Computed values

With DFT-PBE, we obtain for PbSn2Ge3Si4 in Pm, #6 a formation energy of 0.19 eV/atom.
Calculations on a slab model of the (001) surface of Sn2Ni3Cu (t_film ≈ 13 Å, surface ∥ parent {001}_tet, In replacing the outermost Sn) with revPBE yield a density of states within about 0.2 eV of the Fermi level of 0.684 states/eV per atom.
With DFT-PBEsol, we obtain for Sn substituting for Sb (3-fold site) in a sheet of Sb2S3 (1 in 12) a lattice constant a of 3.767 Å, a lattice constant b of 13.88 Å, a height between the outermost atoms of 6.579 Å, a mean distance from the doped site to its 3 nearest neighbours of 2.538 Å and a change in area per atom of -0.247 %.
With DFT-PBEsol, we obtain for the (11-20) face of InGaAsSb in P3m1, #156 (4.3 Å thick film) a mean distance to the nearest neighbour of 2.508 Å, a distance between the film's outermost nuclei of 2.765 Å and a shortest distance between two atoms of 2.425 Å.
Calculations on BiY2O2 in I4/mmm, #139 with rev-vdW-DF2 (remark: doubtful: it includes the strain energy of another functional's geometry) yield a formation energy of -2.88 eV/atom.
Calculations on TaNbAsP in Imm2 with PET-MAD-S 1.6 (machine-learned potential) yield a shear modulus (Hill average) of 97.04 GPa and a Young's modulus (Hill average) of 242.9 GPa.
With DFT-PBEsol, we obtain for the (0 0 1) face of silicon (Si) in C2/m, #12 (d_slab = 14.1 Å, hydrogen termination) an ionization energy of 4.75 eV.
With rev-vdW-DF2, we obtain for a two-dimensional structure of ordered Sn0.5Ge0.5Se in P21/m, #11 (1L) a mean distance to the nearest neighbour of 2.633 Å, a height between the outermost atoms of 8.421 Å, a lattice constant a of 4.062 Å and a lattice constant b of 4.421 Å.
With DFT (LDA), we obtain for neutral interstitial F (F_i) in AlInO3 in R3c, #161 (40-atom supercell) a net spin moment of the cell of 1 μB and a largest spin moment on one atom of 0.126 μB.
Calculations on antimony arsenide (SbAs) in R3m, #160 with WC (remark: doubtful: it includes the strain energy of another functional's geometry) yield an energy of mixing from Sb and As in the R-3m structure of -9.769 meV/atom.
Calculations on a neutral missing As atom (V_As) (site 2 of 2) in ordered GaP0.5As0.5 in Cm, #8 (pure-element reservoirs, 32-atom supercell) with SevenNet-l3i5 (machine-learned potential) yield a formation energy of 2.59 eV.
Calculations on the (0 1 0) face of AuLiAsCl in Pmmn, #59 (7.1 Å thick film) with r²SCAN+SOC (remark: doubtful: it includes the strain energy of another functional's geometry) yield a surface energy of 0.52 J/m2.
With HSE06@PBE, we obtain for the (0 1 0) face of Al2GaIn2As5 in Cm, #8 (6.2 Å thick film) an electron affinity of 4.58 eV.
With DFT-PBEsol, we obtain for the (100) surface of Ga4AlP5 in Imm2 (3.9 Å film) an electron affinity of 3.77 eV.
With r²SCAN+rVV10, we obtain for the (11-20) face of MoNaSO in R3m, #160 (6.1 Å thick film) an ionization energy of 3.10 eV.
Calculations on a two-dimensional structure of orthorhombic germanium monosulfide (thickness of 2 layers) with HSE06@PBE yield an electron affinity of 3.18 eV. As measured, GeS (Pnma) has an electron affinity of 4.11 eV (photoemission ionisation energy minus band gap).